Simulation summary

formula; space group; system; method; remark; result; experiment
LaTlS2; Imma; -; SCAN; doubtful: it includes the strain energy of another functional's geometry; total-energy difference E − E(ordered R-3m) 115.6 meV per atom; -
NaLi2AgI4; I-42m; -; HSEsol; -; calculated energy band gap 4.1 eV; -
Rh4CuAl5; P4/mmm; +1.2% biaxial strain in the (001) plane; r²SCAN; doubtful; electronic density of states near the Fermi level (within about 0.2 eV) 0.262 states/eV per atom; -
Co2PdPt4; I4mm; -; EAM (force field); -; atomic volume 14 Å3/atom; -
moissanite-6H (SiC); -; started as P63mc (form 1); GFN1-xTB (tight binding); -; calculated E_g (direct) 2.961 eV; SiC (3C, F-43m): smallest direct gap = 6.0 eV (298 K)
chalcopyrite CuGaTe2; -; +0.5% uniaxial strain along [110]; r²SCAN; -; atomic volume 27 Å3/atom; -
Ti3Te; Pm-3n; +1% uniaxial strain along [001]; r2SCAN+SOC; -; atomic volume 17 Å3/atom; -
VCrNi12In2; I4/mmm; -; PET-OMat-S (machine-learned potential); -; B_0 176 GPa; -
PdTa2Ge2; C2/m; -; DFT-LDA; -; electronic density of states near the Fermi level (within about 0.2 eV) 0.244 states/eV per atom; -
PdSn3P4; Amm2; -; r²SCAN; -; "mass per unit volume 5.006 g/cm³; mean nearest-neighbor separation 2.440 Å"; -
WRu4; I4/m; on the lattice of WAl4; DFT-LDA; -; calculated energy band gap 0.0 eV; -
CaC2; I4/mmm; +1.5% biaxial strain in the (001) plane; optB88-vdW; -; "reciprocal of the direction-averaged inverse hole effective mass 2.619 m_0; strain energy per atom 2.799 meV per atom; average of the two in-plane principal stresses (tension taken as positive) 1.813 GPa"; -
Cd3Mg3S4Se2; C2/m; -; N12-SX; -; calculated E_g (direct) 1.965 eV; -
Cr2MoSe4Te2; P3m1; at 1.5 GPa; HSEsol; "not the ground state; doubtful"; calculated energy band gap 0.0 eV; -
PbSbNO2; P4/mmm; -; r²SCAN; -; atomic volume 13 Å3/atom; -
VNi2Te6; C2/m; -; BEEF-vdW; -; net spin moment 0.2 Bohr magnetons per atom; -
Pb3S2Te; C2/m; C2/m order; DFT-LDA; doubtful: it includes the strain energy of another functional's geometry; E_form -0.5 eV per atom; -
NbNi; P4/mmm; -; DFT-LDA; -; "electronic density of states near the Fermi level (within about 0.2 eV) 0.936 states/eV per atom; average Fermi velocity 4.319 10⁵ m/s"; -
MoCoPt6; P4/mmm; -; r²SCAN; not the ground state; "electronic density of states near the Fermi level (within about 0.4 eV) 0.878 states/eV per atom; largest atomic spin magnetic moment 2.093 μB"; -
ScHfTaO6; P-31c; -2.25% biaxial strain in the (0001) plane; GGA-PBEsol; -; atomic volume 12 Å3/atom; -
Ag2TiSSe2; Cmc21; -; GGA-PBEsol; -; E_form -0.6 eV per atom; -
InBr3; -; atomically thin sheet; HSEsol; -; calculated energy band gap 4.1 eV; -
Mo2Cu3Ni3; P-6m2; +2.4% shear strain between [0001] and [11-20]; GGA-PBEsol; -; "electronic density of states near the Fermi level (within about 0.2 eV) 1.299 states/eV per atom; strain energy per atom 1.641 meV per atom; τ 1.801 GPa"; -
FePtPd3Mn3; Pmm2; -; SevenNet-0 (machine-learned potential); not the ground state; "modulus of rigidity (Hill average) 47.25 GPa; aggregate Young's modulus Y (VRH) 129.4 GPa; Voigt-Reuss-Hill Poisson ratio ν_VRH 0.370; isotropic aggregate V_P 4.556 km s⁻¹; polycrystalline transverse sound velocity 2.072 km s⁻¹; θ_D from the mean sound velocity 289.5 K"; -
CrNiF6; R-3; -; HSE; -; atomic volume 12 Å3/atom; -
Li2SrCrO4; I-42m; -; GGA-PBEsol; -; "elastic constant C44 34.86 GPa; largest atomic spin magnetic moment 1.549 μB; Voigt-Reuss-Hill Poisson ratio ν_VRH 0.304; isotropic aggregate V_P 6.024 km s⁻¹; polycrystalline transverse sound velocity 3.198 km s⁻¹; θ_D from the mean sound velocity 470.9 K"; -
MgSn2O3; C2/m; -1% biaxial strain in the (001) plane; DFT-LDA; -; reciprocal of the direction-averaged inverse hole effective mass 1.110 m_0; -
C6H4BCl3N2Se; C2/m; -; r2SCAN+D3(BJ); -; "a 15.19 Å; unit cell dimension b 7.211 Å; c 9.994 Å; mass per unit volume 2.068 g/cm³; mean nearest-neighbor separation 1.345 Å; interaxial angle β in the conventional cell 118.3 °"; a = 15.302, b = 7.259, c = 10.037 Å (single crystal, single-crystal X-ray diffraction, on the paper's own axes)
Hf5MoRu4; P4/mmm; -; SevenNet-l3i5 (machine-learned potential); -; "modulus of rigidity (Hill average) 36.39 GPa; aggregate Young's modulus Y (VRH) 102.7 GPa; elastic constant C11 261.4 GPa; elastic constant C12 165.2 GPa; elastic constant C13 159.9 GPa; elastic constant C33 250.8 GPa"; -
CoSeCl; C2/m; -; r2SCAN+rVV10; -; atomic volume 19 Å3/atom; -
BaPdF5; Immm; -; PBEsol+DMFT; -; "largest persistent d-electron local moment in the paramagnet 0.875 μB; maximum equal-time d-shell moment 1.158 μB"; -
C10H8Br2F2Sb2Ni; P-1; -; PBEsol+SOC; -; "electronic density of states near the Fermi level (within about 0.4 eV) 0.184 states/eV per atom; largest atomic spin magnetic moment 0.333 μB; magnitude of the largest atomic orbital magnetic moment 0.039 μB"; -